| Compound | Symmetry | System | Theory | Remark | Highest phonon wavenumber at q = 0 (without LO–TO splitting) [1/cm] | measured |
|---|---|---|---|---|---|---|
| Sc2HfIr2 | P-3m1 | +2.25% uniaxial strain along [11-20] | HSE06 hybrid DFT | without LO-TO splitting | 262 | - |
| W2TiSiC4 | P3m1 | - | PET-MAD-S 1.6 (machine-learned potential) | without LO-TO splitting | 767 | - |
| La₂RhGe | No. 38 | - | HISS | without LO-TO splitting | 178 | - |
| In5Al2P7 | R3m | - | r2SCAN meta-GGA | without LO-TO splitting | 454 | - |
| BaMgAu2V2O8 | P-3 | on the lattice of BaMgAg2V2O8 | PET-OMAD-S (machine-learned potential) | without LO-TO splitting | 857 | - |
| SbAsN6 | R3 | +1.5% uniaxial strain along [11-20] | GGA-PBEsol | without LO-TO splitting | 916 | - |
| VCo | No. 221 | on the lattice of VRu | r2SCAN meta-GGA | without LO-TO splitting | 200 | - |
| Al5P4As | Imm2 | at 2 GPa | GGA-PBEsol | without LO-TO splitting | 455 | - |
| Ti₂ZnGe₃ | No. 38 | -1% biaxial strain in the (100) plane | PET-OMAD-S (machine-learned potential) | without LO-TO splitting | 310 | - |
| MoSi2-type Ti₂Zn | - | - | GGA-PBEsol | without LO-TO splitting | 281 | - |
| magnetite (Fe₃O₄) | No. 227 | at 20 GPa | CHGNet 0.3.0 (machine-learned potential) | without LO-TO splitting | 639 | Fe3O4 (inverse spinel, Fd-3m) at ambient pressure: highest zone-centre phonon = 664.9 cm⁻¹ (A1g Raman mode, Raman spectroscopy) |
| In₃Al₄P₄Sb₃ | No. 160 | - | r2SCAN meta-GGA | without LO-TO splitting | 434 | - |
| monoclinic wolframite-type CuWO4 | P2/c | +2% biaxial strain in the (010) plane | r2SCAN meta-GGA | not the ground state; without LO-TO splitting | 913 | unstrained CuWO4 (P-1): highest zone-centre phonon = 906 cm⁻¹ (single crystal, Raman scattering) |
| NaNiCl₃ | No. 148 | - | r2SCAN meta-GGA | without LO-TO splitting | 270 | - |
| Mg₂Cd₄S₃Se₃ | No. 156 | at 4.5 GPa | GGA-PBEsol | without LO-TO splitting | 393 | - |
| TiPt₂S₃Se₃ | No. 8 | -2.25% biaxial strain in the (001) plane | r2SCAN+D3(BJ) | without LO-TO splitting | 411 | - |